Pd2As (space group P-62m), Ge substituting for As (site 1 of 2), 16.7% Ge by SCAN -> density of states within about 0.4 eV of the Fermi level 0.458 states/eV per atom
MgZnSi$_{2}$O$_{6}$ (space group R3, rhombohedral), In incorporated on the Mg sublattice, 1 in every 4 substituted by AM05 (remark: doubtful: it includes the strain energy of another functional's geometry) -> substitution energy 5.77 eV
Ta3Nb3C2N4 (space group Pm) by PW91 (remark: doubtful: it includes the strain energy of another functional's geometry) -> formation energy -0.92 eV per atom
CoNiSi$_{2}$ (space group Pmn2$_{1}$, orthorhombic), (100) slab, slab thickness = 7.9 Å by vdW-DF-C09 (remark: doubtful: it includes the strain energy of another functional's geometry) -> surface energy 2.59 J/m²
TaMoC2 (space group P-6m2) by DFT-PBEsol -> formation energy -0.24 eV per atom
Si, (111) slab, 9.5 Å thick hydrogen-passivated film by DFT-PBE -> electron affinity 3.69 eV
rock-salt NbC (space group Fm-3m), neutral C vacancy, 32-atom cell by DFT (r2SCAN) -> mean outward shift of the defect site's first shell of neighbours 0.117 Å, largest shift of a host atom 0.117 Å
α-SnO (space group P4/nmm, tetragonal), neutral missing Sn atom, 32-atom supercell, O-rich conditions by PBE+D3 -> formation energy -0.07 eV
NaLi$_{5}$ZnGa$_{2}$ (space group Cm, monoclinic) by DFT-PBEsol -> density of states within about 0.4 eV of the Fermi level 0.381 states/eV per atom, energy of mixing from Na6ZnGa2 and Li6ZnGa2 in the C2/m structure 14.56 meV/atom
NbMo$_{3}$S$_{3}$Se$_{5}$ (space group Pm, monoclinic) by r2SCAN+rVV10 -> calculated band gap 0.00 eV
HfTiO$_{4}$ (space group P2$_{1}$2$_{1}$2, orthorhombic), Zr incorporated on the Hf sublattice, 1 in every 4 substituted by MACE-MPA-0 (machine-learned potential) -> substitution energy 0.70 eV
Ga$_{4}$TeSe$_{3}$ (space group Cm, monoclinic), freestanding sheet, 1-layer by r2SCAN+D3(BJ) -> formation energy -0.55 eV per atom
TaW$_{6}$ (space group C2/m, monoclinic), (001) slab, slab thickness = 21.1 Å by DFT (r2SCAN) -> density of states within about 0.2 eV of the Fermi level 0.454 states/eV per atom
InAl3AsP3 (space group Cm) by DFT-PBEsol -> mean distance from P to its 4 nearest neighbours 2.417 Å, mean distance from As to its 4 nearest neighbours 2.484 Å
WMoVS$_{6}$ (space group Cm, monoclinic), freestanding sheet, 1-layer by r2SCAN+D3(BJ) -> formation energy -0.94 eV per atom
alpha-Ga2O3 (space group R-3c) by PET-OMat-S (machine-learned potential) -> volume 10.1 Å³ per atom; vs lab value: Ga2O3 (C2/m): volume = 10.44 Å³/atom (273 K, diffraction)
SiTiN2 (space group R-3m), (11-20) surface, 8.3 Å film by DFT-PBE -> surface energy 2.15 J/m²
HInO$_{2}$ (space group Pmn2$_{1}$, orthorhombic), (100) slab, slab thickness = 6.5 Å by SevenNet-0+D3(BJ) (machine-learned potential) -> surface energy 1.25 J/m²
W3MoO12 (space group P4) by DFT-PBEsol -> calculated widest gap near the Fermi level 0.385 eV, calculated gap between filled and empty levels 0.385 eV
BaSbBr (space group Fdd2, orthorhombic), (010) slab, slab thickness = 10.2 Å by PET-OMat-S+D3(BJ) (machine-learned potential) -> surface energy 0.39 J/m²
Sn2SeTe (space group R-3m) by DFT-PBEsol -> volume 28.6 Å³ per atom
AlSe (space group C2/m, monoclinic), freestanding sheet, 2L by DFT (r2SCAN) -> calculated band gap 1.78 eV
epsilon-Ti$_{2}$N by DFT-PBE -> volume 12.4 Å³ per atom; vs lab value: volume = 12.37 Å³/atom (diffraction)
FeNi$_{2}$ (space group P2/m, monoclinic), (001) slab, slab thickness = 12.1 Å by optB88-vdW -> magnetic moment 1.32 μB per atom